Compound, Symmetry, System, experiment, Functional, Remark, Result
Cu2PdAuSn2, P4/nmm, 2 + 2 superlattice, -, r2SCAN+SOC, -, "near-Fermi-level density of states (DOS, window half-width ≈ 0.4 eV) 0.325 states/eV per atom"
BaNiPdGa, P2/m, 1 + 1 superlattice, -, optB86b-vdW, -, "near-Fermi-level density of states (DOS, window half-width ≈ 0.4 eV) 0.570 states/eV per atom"
HfTiFe4Al2, P4/mmm, 1 + 1 superlattice, -, DFT (PBEsol), -, "near-Fermi-level density of states (DOS, window half-width ≈ 0.4 eV) 0.975 states/eV per atom; near-EF spin polarization -49.21 %; largest local magnetic moment (spin contribution) 0.541 μB"
Ta2Ti2WRu3, P4/mmm, 4 + 4 superlattice, -, r2SCAN meta-GGA, -, "near-Fermi-level density of states (DOS, window half-width ≈ 0.4 eV) 0.602 states/eV per atom"
Hf2NiCu3Ga2, P3m1, -, -, r2SCAN meta-GGA, -, "near-Fermi-level density of states (DOS, window half-width ≈ 0.4 eV) 0.412 states/eV per atom"
BaSrAg4Pd2, C2/m, 2 + 2 superlattice, -, DFT (PBEsol), "doubtful: differences from other cells or methods may come from unequal k-meshes, smearings or other settings", "near-Fermi-level density of states (DOS, window half-width ≈ 0.4 eV) 0.365 states/eV per atom"
HfNbSi2C4, Pm, 2 + 2 superlattice, -, r2SCAN meta-GGA, -, "near-Fermi-level density of states (DOS, window half-width ≈ 0.4 eV) 0.259 states/eV per atom"
Co4Fe2AlGa, Pmmn, 2 + 2 superlattice, -, DFT-LDA, -, "near-Fermi-level density of states (DOS, window half-width ≈ 0.4 eV) 0.662 states/eV per atom; near-EF spin polarization -33.39 %; Hill-averaged shear modulus GH 104.5 GPa; Young's modulus (Voigt–Reuss–Hill average) 272.4 GPa; largest local magnetic moment (spin contribution) 2.658 μB; magnetocrystalline anisotropy energy (MAE, easy axis positive) 0.000 meV per atom"
ZrTaNbMoS8, Pm, 2 + 2 superlattice, -, r2SCAN+D3(BJ), -, "near-Fermi-level density of states (DOS, window half-width ≈ 0.4 eV) 0.504 states/eV per atom; largest local magnetic moment (spin contribution) 0.000 μB"
HfTiIr2, Pmmm, 3 + 3 superlattice, -, DFT (PBEsol), -, "near-Fermi-level density of states (DOS, window half-width ≈ 0.4 eV) 0.790 states/eV per atom"
Zn3Ir3Co2, Pmmn, 2 + 2 superlattice, -, DFT (PBEsol), doubtful, "near-Fermi-level density of states (DOS, window half-width ≈ 0.4 eV) 0.968 states/eV per atom; near-EF spin polarization 11.77 %; largest local magnetic moment (spin contribution) 1.123 μB"
Ge2SnPbC2, Pmm2, 2 + 2 superlattice, -, HSE06 hybrid DFT, "doubtful: the cells may differ in a second way, such as a distortion that only some of them made, so their differences needn't come from the stated change", "near-Fermi-level density of states (DOS, window half-width ≈ 0.4 eV) 0.232 states/eV per atom"
NiAs-type aluminum arsenide, P6_3/mmc, -, -, DFT (PBEsol), -, "near-Fermi-level density of states (DOS, window half-width ≈ 0.4 eV) 0.240 states/eV per atom"
BaNiSn, C2/m, -, -, OFR2, -, "near-Fermi-level density of states (DOS, window half-width ≈ 0.4 eV) 0.612 states/eV per atom"
NiTi, P21/m, -, -, optB88-vdW, -, "near-Fermi-level density of states (DOS, window half-width ≈ 0.4 eV) 0.883 states/eV per atom"
ZrPdCuIn, P42/mmc, -, -, optPBE-vdW, -, "near-Fermi-level density of states (DOS, window half-width ≈ 0.4 eV) 0.458 states/eV per atom"
dimanganese boride, I4/mcm, -, -, vdW-DF-cx, "doubtful: the average over energy may be far from the value at the Fermi level itself, and can even change the other way", "near-Fermi-level density of states (DOS, window half-width ≈ 0.4 eV) 0.953 states/eV per atom"
ZrTaSiGe3, Pmm2, 1 + 1 superlattice, -, SCAN, -, "near-Fermi-level density of states (DOS, window half-width ≈ 0.4 eV) 0.463 states/eV per atom"
Fe3Pd2Pt2Ni, I4mm, 1 + 1 superlattice, -, rVV10, -, "near-Fermi-level density of states (DOS, window half-width ≈ 0.4 eV) 0.905 states/eV per atom; near-EF spin polarization -54.29 %; largest local magnetic moment (spin contribution) 3.168 μB; magnetocrystalline anisotropy energy (MAE, easy axis positive) 0.372 meV per atom; magnetocrystalline anisotropy constant K (K > 0 for an easy axis) 4.235 MJ/m³; orbital moment of the most magnetic element 0.077 μB"
CuNiZn2Ge, P2/c, 2 + 2 superlattice, -, HSE12s, -, "near-Fermi-level density of states (DOS, window half-width ≈ 0.4 eV) 0.206 states/eV per atom"
Ca2Ni3CuGe2, P3m1, -, -, DFT (PBEsol), -, "near-Fermi-level density of states (DOS, window half-width ≈ 0.4 eV) 0.518 states/eV per atom; Hill-averaged shear modulus GH 41.28 GPa; Young's modulus (Voigt–Reuss–Hill average) 105.2 GPa; elastic stiffness constant C11 207.7 GPa; elastic stiffness constant C12 77.20 GPa; elastic stiffness constant C13 22.85 GPa"
MgNbFeCo, P4/nmm, 1 + 1 superlattice, -, r2SCAN meta-GGA, -, "near-Fermi-level density of states (DOS, window half-width ≈ 0.4 eV) 0.318 states/eV per atom; Hill-averaged shear modulus GH 102.4 GPa; Young's modulus (Voigt–Reuss–Hill average) 258.0 GPa; VRH Poisson's ratio 0.260; vL (polycrystal) 6.617 km/s; aggregate shear-wave velocity VS 3.767 km/s"
TaMoRhCu5, Amm2, 1 + 1 superlattice, -, HSE03, -, "near-Fermi-level density of states (DOS, window half-width ≈ 0.4 eV) 0.582 states/eV per atom"
Co, Fm-3m, -, "Co (cubic close-packed (fcc), nanocrystalline, Fm-3m): ordered moment 1.8 μB (film, 21.6 nm, for Co, 300 K, SQUID magnetometry)", r2SCAN meta-GGA, -, "near-Fermi-level density of states (DOS, window half-width ≈ 0.4 eV) 0.776 states/eV per atom; near-EF spin polarization -68.13 %; largest local magnetic moment (spin contribution) 1.922 μB"